Simulation summary

Experiment gives Ag1 Cs2 S4 V1 (Fddd) a volume of 30.87 Å³/atom (diffraction).
Task: estimate the optB88-vdW result for Ag1 Cs2 S4 V1 in Fddd, orthorhombic.
Answer: mean atomic volume 31 Å³ per atom

In experiments on AgAuTe4 (P2/c), the bulk modulus is 41.1 GPa (low-pressure monoclinic P2/c, single crystal, 300 K, high-pressure XRD).
Q: What does vdW-DF3-opt2 give for AgAuTe4 in P2/c?
A: The bulk elastic modulus is 38 GPa.

When Cs3Sb2Cl9 (P321) is measured, the optical gap is 2.86 eV (single crystal, 295 K, UV-vis absorption edge).
Task: estimate the DFT-PBE result for alpha-Cs3Sb2Cl9 in P321.
Answer: calculated bandgap 2.4 eV

When YS (Fm-3m) is measured, the bulk modulus is 93 GPa (powder, high-pressure energy-dispersive XRD).
Q: What does vdW-DF-cx give for B1 YS?
A: The bulk elastic modulus is 104 GPa.

When Nb2CAs (P63/mmc) is measured, the Debye temperature is 520 K (211 MAX phase, calorimetric).
Q: What does PBE+D3 give for Nb2CAs MAX phase in P63/mmc, hexagonal?
A: The v_L is 6.98 km/s, the shear-wave speed is 4.00 km/s and the Debye temp. is 544 K.

Q: What does OFR2 give for Ta4AlC3 in P63/mmc?
A: The elastic stiffness c33 is 429 GPa, the elastic stiffness c44 is 142 GPa and the elastic stiffness c66 is 165 GPa.

As measured, GaAs (F-43m) has a shear modulus of 48.8 GPa (zincblende, isotropic polycrystal average), a Young's modulus of 119 GPa (single crystal), a Poisson's ratio of 0.25, a C11 of 119 GPa (cubic, 298 K) and a C12 of 53.8 GPa (zincblende, 300 K, recommended value).
Task: estimate the r²SCAN+rVV10 result for ZB GaAs.
Answer: aggregate shear modulus 47.9 GPa, polycrystalline Young's modulus E 118 GPa, isotropic transverse contraction ratio 0.237, elastic stiffness c11 119 GPa, elastic stiffness c12 52.9 GPa and elastic stiffness c13 52.9 GPa

When Cs (Im-3m) is measured, the volume is 110.45 Å³/atom (5 K, diffraction).
Task: estimate the optB86b-vdW result for bcc Cs.
Answer: mean atomic volume 105 Å³ per atom

In the lab, Y2O3 (Ia-3) shows a bulk modulus of 147 GPa (C-type cubic bixbyite, powder, high-pressure XRD).
Q: What does HSE06+D3 give for cubic Y2O3 in Ia-3, cubic?
A: The bulk elastic modulus is 157 GPa.

Q: What does vdW-DF3-opt2 give for CdI2-type VCl2?
A: The mean atomic volume is 20 Å³ per atom.

Measurements on Mg2Sn (Fm-3m) find a formation enthalpy of -78 kJ/mol (calcium fluoride structure).
Q: What does optB86b-vdW give for antifluorite Mg2Sn?
A: The ΔH_f is -0.2 eV atom⁻¹.

In the lab, Ti3AlC2 (P63/mmc) shows a shear modulus of 124 GPa, a Young's modulus of 288 GPa (ceramic) and a Poisson's ratio of 0.2.
Task: estimate the DFT (r2SCAN) result for Ti3AlC2 MAX phase.
Answer: aggregate shear modulus 138 GPa, polycrystalline Young's modulus E 326 GPa, isotropic transverse contraction ratio 0.178, elastic stiffness c11 380 GPa, elastic stiffness c12 79.9 GPa and elastic stiffness c13 70.9 GPa

Task: estimate the r²SCAN+U, harmonic result for Cr1 O6 Sc3 in R-3, rhombohedral (remark: without LO-TO splitting).
Answer: highest phonon wavenumber at q = 0 (without LO–TO splitting) 698 cm⁻¹

When PbTe (Fm-3m) is measured, the band gap is 0.3 eV (298 K).
Task: estimate the PBE+D3 result for altaite (PbTe).
Answer: calculated bandgap 0.7 eV

When BaHgSe2 (Pmc21) is measured, the band gap is 1.56 eV (optical diffuse reflectance spectroscopy).
Q: What does TASK give for BaHgSe2 in Pmc21 (on the r2SCAN+rVV10 structure)?
A: The calculated bandgap is 1.5 eV.

Experiment gives Au1 Ga2 (Fm-3m) a = 6.07 Å (fluorite type (C1)).
Task: estimate the LAK result for Au1 Ga2 in Fm-3m, cubic.
Answer: a 6.216 Å

Measurements on Ni3 O6 Te1 (R3) find a = 5.103, c = 13.755 Å (diffraction).
Q: What does revTPSS give for Ni3 O6 Te1 in R3, rhombohedral?
A: The a is 5.107 Å and the lattice parameter c is 13.805 Å.

Q: What does PBE+D3 give for Nb2SnC MAX phase?
A: The ΔH_f is -0.5 eV atom⁻¹.

Task: estimate the PBE+D3 result for orthorhombic OsB2.
Answer: elastic stiffness c33 802 GPa, elastic stiffness c44 216 GPa and elastic stiffness c66 202 GPa

As measured, ZnGeP2 (I-42d) has a volume of 20.05 Å³/atom (diffraction).
Task: estimate the vdW-DF2 result for chalcopyrite ZnGeP2 in I-42d.
Answer: mean atomic volume 22 Å³ per atom

When SrO (Fm-3m) is measured, the volume is 17.18 Å³/atom (diffraction).
Task: estimate the vdW-DF-cx result for rock salt SrO.
Answer: mean atomic volume 17 Å³ per atom

Task: estimate the DFT (r2SCAN) result for Ba1 O1 S1 Zn1 in Cmcm, orthorhombic.
Answer: energy required to separate the solid into free neutral atoms 4.38 eV atom⁻¹

Measurements on Ca1 F2 (Fm-3m) find a band gap of 12.0 eV (approximate value).
Task: estimate the vdW-DF3-opt2 result for Ca1 F2 in Fm-3m, cubic.
Answer: calculated bandgap 7.2 eV

Task: estimate the r²SCAN+D3 result for monoclinic NdPO4 (remark: 4f levels left out).
Answer: calculated bandgap 6.4 eV